According to r2SCAN+rVV10, BaLa2PdPt2 (Cmcm) has a crystallographic density Dx of 9.53 g/cm3, an energy above the convex hull of competing phases of 11 meV/atom, a cohesive energy (E_coh) of 5.56 eV/atom and a Fermi-level density of states of 0.60 per eV per atom.
At the DFT (r2SCAN) level, Li2Mo3S4 (P1) shows a B0 of 74 GPa.
At the RPBE against the same mixture relaxed again level, Ti4Fe5Sb4 (P-43m) (compare: mixture) shows a RPBE energy relative to the mixture of competing phases of -26 meV/atom.
According to band alignment in G0W0 (on r2SCAN's bands), the (110) surface of Sr2BiAlO6 (P2_1/c) (against: water) (remark: from the mean of two faces 1.9 eV apart; about 1.7 eV more on a face of like energy; a learned potential puts a cut that couldn't be used 0.31 J/m² lower) has a G₀W₀ ionisation potential (IP) of 6.45 eV, an electron affinity χ at the G_0W_0 level of 3.50 eV and an OER overpotential χ(O₂) supplied by the G₀W₀ valence band edge at pH 7 of 1.19 eV.
According to DFT (r2SCAN), Co3Ni2CuTe2 (P3m1) has a modulus of rigidity (G) of 13 GPa and an elastic modulus (E) of 37 GPa.
According to DFT (r2SCAN), TaRe4C3 (P-6m2) has a B0 of 391 GPa.
At the DFT (LDA) level, ScZr5Cu2Ga2Si7S2 (Pmmn) shows a heat of formation of -0.9 eV/atom.
According to r2SCAN+rVV10, the (001) surface of Bi2ThO4Te (P4/mmm) has a surface energy of 0.7 J/m2.
According to hybrid DFT (HSE06), Ba2MgF6 (I4/mmm) has a computed band-gap energy of 9.0 eV.
At the DFT (r2SCAN) level, B27 iron monoboride shows a crystallographic density Dx of 6.81 g/cm3, an energy above the convex hull of competing phases of 19 meV/atom, a cohesive energy (E_coh) of 5.66 eV/atom and a Fermi-level density of states of 0.42 per eV per atom. Experimentally, it has a density of 6.71 g/cm³ (X-ray density).
At the DFT (r2SCAN) level, the (001) surface of Co3Ni3Pt8 (C2/m) shows a non-dissociative H2O adsorption energy with the r2SCAN functional of -0.27 eV.
According to RPA, on RPBE's structures, the (10-11) surface of Ta2NbN3 (P-6) has an adsorption energy of CO in the random phase approximation of -1.22 eV.
According to DFT (r2SCAN), MoRe7Al4 (Cm) has a heat of formation of -0.3 eV/atom.
According to hybrid DFT (HSE06), Tl3TaO4 (Pmn2_1) has a computed direct band gap of 3.63 eV, a computed energy gap including spin-orbit interaction of 2.81 eV, a crystallographic density Dx of 7.74 g/cm3 and an energy above the convex hull of competing phases of 48 meV/atom.
At the r2SCAN+U level, KMn2FeO6 (C2/m) shows a Wulff-averaged surface energy of 0.67 J/m2, a surface area fraction of the dominant form on the equilibrium crystal shape of 45 %, a flatness of the Wulff construction of 2.21, an elongation of the equilibrium crystal habit of 1.01, a sphericity of the Wulff shape of 0.81 and a ΔEf (5 nm particle) of -1.802 eV/atom.
At the DFT (r2SCAN) level, the (10-11) surface of Sc2ZrW2ReOs2 (R-3m) shows a work function Φ of 3.8 eV.
At the derived from a search for surface states (r2SCAN) level, TmAgSe2 (P2_12_12_1) (remark: may differ on a face or cut of like energy; 4f levels left out) shows a bulk bandgap retention at the surface with a semilocal functional of 100 %.
According to DFT (r2SCAN), the (101) surface of VO(AsO4) (vanadyl arsenate) (Cc) has a surface energy of 0.7 J/m2.
According to r2SCAN+rVV10, KSbTe2 (R-3m) has a heat of formation of -0.6 eV/atom.
At the r2SCAN+U level, CaNi2O3(O2) (Pmmn) shows a mean atomic volume of 13 A^3/atom.
At the DFT (r2SCAN) level, CoNi3Si4 (Pm) shows an elongation of the equilibrium crystal habit of 1.08, a flatness of the Wulff construction of 1.12, a surface area fraction of the dominant form on the equilibrium crystal shape of 25 %, a Wulff-averaged surface energy of 2.02 J/m2, a ΔEf (5 nm particle) of -0.280 eV/atom and a sphericity of the Wulff shape of 0.94.
At the r2SCAN+U level, CoHfO3 (R-3) shows a heat of formation of -2.8 eV/atom.
According to hybrid DFT (HSE06), X2-yttrium orthosilicate has a computed direct band gap of 6.51 eV and a computed energy gap including spin-orbit interaction of 6.51 eV. When Y2SiO5 (C2/c) is measured, the optical gap is 6.69 eV (8 K).
According to the study of adsorption in BEEF-vdW (on RPBE's structures), the (0001) surface of MgTi2B6 (P6/mmm) has a BEEF-vdW uncertainty in the adsorption energy of OH of 0.28 eV, a σ_BEEF-vdW(ΔE_ads(Cl)) of 0.20 eV and a BEEF-vdW error estimate for the adsorption energy of Cl relative to that of OH of 0.11 eV.